Computed values

Formula, Symmetry, System, Theory, Remark, Volume [Å³/atom], lab value
lanthanum copper silicide LaCuSi, P4/nmm, -, PBEsol, -, 20.2, LaCuSi (P63/mmc): volume 21.41 Å³/atom (diffraction)
C15b Laves phase MgCu4Sn, -, uniaxially strained by -1.5% along [001], MACE-MPA-0 (machine-learned potential), -, 14.8, -
Sr4SbNBr2, P21/m, -, HSE06, -, 31.8, -
hafnium nitride Hf4N, Cmce, -, r²SCAN, -, 18.4, -
Co3RuNi4Si4, P-1, +1% biaxial strain in the (100) plane, MACE-MPA-0 (machine-learned potential), -, 11.3, -
rubidium lithium silver selenide RbLiAg2Se2, C2/m, -, r²SCAN, -, 31.6, -
Rh-Pd compound RhPd, I41/amd, -, TM, -, 14.2, -
HgCd2SSe2, Cm, -, HSE06, -, 27.9, -
CaZrSeO6, P312, -, PBEsol, -, 12.8, -
Ca-La-Cu-Pb compound CaLaCu2Pb2, P-3m1, -, r²SCAN, -, 24.6, -
C16H10HgN4O2, P-1, at 2 GPa, r2SCAN+D3(BJ), -, 9.3, "C16H10HgN4O2 (P-1) at ambient pressure: volume 10.44 Å³/atom (85 K, diffraction)"
magnesium vanadium sulfide MgV2S4, Pnnm, -, r²SCAN, -, 16.5, -
Ta-Al-Sn compound Ta4AlSn, I422, -, HSE06, -, 18.2, -
potassium thallium gold iodide KTlAu2I4, I222, -, HSE06, -, 41.9, -
4Ha-TaSe2, -, -, r2SCAN+D3(BJ), -, 22.1, TaSe2 (P63/mmc): volume 21.58 Å³/atom (diffraction)
C8H8O2Te2, P-1, -, rVV10, -, 11.5, -
SnGeSe2, P21/m, -, r2SCAN+rVV10, -, 25.5, -
CuH, P63mc, -1.2% biaxial strain in the (0001) plane, PBEsol, -, 7.7, unstrained CuH (P63mc): volume 8.36 Å³/atom (diffraction)
Fe6AlSnC2, Fm-3m, -, r²SCAN, -, 11.3, -
RaCaScNbO6, F-43m, -, r²SCAN, -, 13.7, -
cobalt nickel silicide CoNiSi2, Pmn21, -, r²SCAN, -, 11.7, -
vanadium selenide VSe, Cmcm, -, PET-OMat-S (machine-learned potential), doubtful: it relaxed to a cell whose proportions differ from the given one's by over 8%, 17.9, VSe (P63/mmc): volume 16.59 Å³/atom (diffraction)
SiO2, P212121, -, PBEsol, -, 14.9, SiO2 (P3221): volume 12.54 Å³/atom (diffraction)
Nb-Ag compound Nb8Ag, I4/mmm, -, HSE06, -, 17.8, -